DFT results

Crystal	Symmetry	System	Functional	Remark	Result	experimental value
gamma′-TiCo$_3$	-	substitutional Au on the Co site (Au$_{\mathrm{Co}}$), sublattice concentration 1/24	PBEsol	-	a 3.572 Å; average bond length at the dopant site (12 nearest neighbors) 2.605 Å; volume change per atom 2.121 %	-
In$_2$AlPAs$_2$	P3m1, no. 156	substitutional Ge on the Al site (Ge$_{\mathrm{Al}}$) (next to 1 As and 3 P), sublattice concentration 1/8	r²SCAN	-	a 4.180 Å; lattice parameter c 20.42 Å; average bond length at the dopant site (4 nearest neighbors) 2.548 Å; volume change per atom 0.453 %	-
Mg2C	Fm-3m	Se substituting for Mg, 1 in 32	r²SCAN	-	a 5.468 Å; volume change per atom 2.480 %	-
Ba$_2$Sr$_2$Cu	P4/mmm, no. 123	-	r²SCAN	-	a 6.273 Å; lattice parameter c 6.403 Å	-
Ti$_2$InN MAX phase	-	substitutional Se on the N site (Se$_{\mathrm{N}}$), sublattice concentration 1/8	r²SCAN	-	a 3.135 Å; lattice parameter c 14.07 Å; average bond length at the dopant site (6 nearest neighbors) 2.368 Å; volume change per atom 4.638 %	-
Zr$_3$GeO$_8$	I$\bar{4}$2m, no. 121	substitutional Te on the Ge site (Te$_{\mathrm{Ge}}$), sublattice concentration 1/4	HSE06	-	a 5.037 Å; lattice parameter c 10.46 Å; average bond length at the dopant site (4 nearest neighbors) 2.036 Å; volume change per atom 1.597 %	-
ordered CdSe$_{0.5}$Te$_{0.5}$	Cm, no. 8	substitutional I on the Se site (I$_{\mathrm{Se}}$) (site 4 of 4), sublattice concentration 1/8	r²SCAN	-	a 30.56 Å; b-axis lattice constant 4.547 Å; lattice parameter c 7.855 Å; average bond length at the dopant site (4 nearest neighbors) 3.076 Å; volume change per atom 3.033 %	-
Ag5F4Br	I4/m	-	HSE06	-	a 8.065 Å; lattice parameter c 5.296 Å; density ρ 6.702 g/cm^3; mean distance to the closest neighbouring atom 2.391 Å; minimum nearest-neighbour distance 2.333 Å	-
cubic Laves phase NbCr$_2$	-	substitutional Al on the Nb site (Al$_{\mathrm{Nb}}$), sublattice concentration 1/8	r²SCAN	-	a 6.886 Å; average bond length at the dopant site (16 nearest neighbors) 2.856 Å; volume change per atom -1.210 %	-
MgLa2Ni4Ge3	P-4m2	-	r²SCAN	-	a 4.180 Å; lattice parameter c 9.972 Å	-
famatinite Cu$_3$SbS$_4$	I$\bar{4}$2m, no. 121	substitutional Hf on the Sb site (Hf$_{\mathrm{Sb}}$), sublattice concentration 1/4	r²SCAN	-	a 5.365 Å; lattice parameter c 10.73 Å; average bond length at the dopant site (4 nearest neighbors) 2.408 Å; volume change per atom -0.351 %	-
Li$_4$HgP$_2$	R$\bar{3}$m, no. 166	substitutional Zn on the Li site (Zn$_{\mathrm{Li}}$) (6-fold site), sublattice concentration 1/16	r²SCAN	-	a 4.290 Å; lattice parameter c 24.42 Å; average bond length at the dopant site (6 nearest neighbors) 2.555 Å; volume change per atom -2.045 %	-
Sb4S3Te3	P1	-	PBEsol	-	a 7.125 Å; b-axis lattice constant 7.287 Å; lattice parameter c 8.227 Å	-
MgYAlGe$_2$	P3m1, no. 156	substitutional As on the Ge site (As$_{\mathrm{Ge}}$) (next to 1 Al, 3 Mg and 3 Y), sublattice concentration 1/12	r²SCAN	-	a 4.259 Å; lattice parameter c 6.905 Å; average bond length at the dopant site (7 nearest neighbors) 2.795 Å; volume change per atom -0.278 %	-
LaCu$_2$BiO$_2$Se$_2$	P4mm, no. 99	substitutional Cd on the Bi site (Cd$_{\mathrm{Bi}}$), sublattice concentration 1/4	r²SCAN	-	a 4.001 Å; lattice parameter c 8.935 Å; average bond length at the dopant site (4 nearest neighbors) 2.350 Å; volume change per atom 0.776 %	-
In$_4$Sn	C2/m, no. 12	-	PBEsol	doubtful: the k-mesh, or the interpolation on it, may be too coarse	a 9.333 Å; b-axis lattice constant 9.175 Å; lattice parameter c 6.334 Å	-
IrSn	P$\bar{3}$m1, no. 164	substitutional Ti on the Sn site (Ti$_{\mathrm{Sn}}$), sublattice concentration 1/18	r²SCAN	-	a 3.983 Å; lattice parameter c 5.627 Å; average bond length at the dopant site (6 nearest neighbors) 2.624 Å; volume change per atom -0.466 %	-
LaCo2AsN	Cmcm	-	r²SCAN	-	a 3.807 Å; b-axis lattice constant 11.11 Å; lattice parameter c 6.903 Å; density ρ 7.860 g/cm^3; mean distance to the closest neighbouring atom 2.136 Å; minimum nearest-neighbour distance 1.877 Å	a = 3.76, b = 11.167, c = 7.019 Å (300 K, powder X-ray diffraction, on the paper's own axes)
BaAu$_8$Cu$_4$	C2/m, no. 12	-	PBEsol	-	a 10.53 Å; b-axis lattice constant 9.114 Å; lattice parameter c 5.286 Å	-
Ba$_4$SbTe$_2$Br	I4/mmm, no. 139	-	r²SCAN	-	a 7.002 Å; lattice parameter c 14.13 Å	-
alpha-Mg$_2$C$_3$	-	substitutional Ni on the C site (Ni$_{\mathrm{C}}$) (2-fold site), sublattice concentration 1/24	r²SCAN	-	a 5.340 Å; b-axis lattice constant 6.466 Å; lattice parameter c 3.715 Å; average bond length at the dopant site (2 nearest neighbors) 1.695 Å; volume change per atom 2.426 %	-
Ti$_3$VC$_2$N$_2$	Cm, no. 8	-	r²SCAN	-	a 9.978 Å; b-axis lattice constant 2.993 Å; lattice parameter c 5.182 Å	-
Sc$_6$SbS$_4$	P2$_1$/m, no. 11	substitutional Bi on the Sb site (Bi$_{\mathrm{Sb}}$), sublattice concentration 1/4	r²SCAN	-	a 3.776 Å; b-axis lattice constant 18.71 Å; lattice parameter c 6.344 Å; average bond length at the dopant site (8 nearest neighbors) 3.081 Å; volume change per atom 0.439 %	-
Zr$_3$AlN$_2$	P6$_3$/mmc, no. 194	substitutional Hf on the Zr site (Hf$_{\mathrm{Zr}}$) (6-fold site), sublattice concentration 1/24	r²SCAN	-	a 3.225 Å; lattice parameter c 19.81 Å; average bond length at the dopant site (6 nearest neighbors) 2.245 Å; volume change per atom -0.157 %	-